Computed values

1. Y3C2 [P-3m1]: anisotropic Eliashberg theory in r2SCAN superconducting temperature by anisotropic Eliashberg theory in r2SCAN, with any correction for spin-orbit coupling 0.0 K
2. Sr<sub>3</sub>NiO<sub>4</sub> (strontium nickel oxide) [Pnma, No. 62]: r2SCAN+rVV10 density 5.42 g/cm³, energy above competing phases 111 meV/atom, cohesive energy 5.26 eV/atom
3. HfNb [Imma]: r²SCAN shear modulus 41 GPa, Young's modulus 111 GPa
4. As1 Sb1 Te3 [Pnma, No. 62], (102) face: r2SCAN+rVV10 surface energy 0.25 J/m²
5. pyrite-type CdS<sub>2</sub> [Pa-3, No. 205]: r2SCAN+rVV10 density 4.66 g/cm³, energy above competing phases 20 meV/atom, cohesive energy 3.00 eV/atom
6. C1 Si1 [Pm-3n, No. 223]: HSE06 computed band gap 2.85 eV; vs lab value: C1 Si1 (4H polytype, P63mc): band gap 3.26 eV
7. Ge4S5 [Cmcm]: r2SCAN+D4 shear modulus 16 GPa, Young's modulus 38 GPa
8. Li<sub>2</sub>CuSn intermetallic [F-43m, No. 216]: r²SCAN magnetic moment 0.00 μB per atom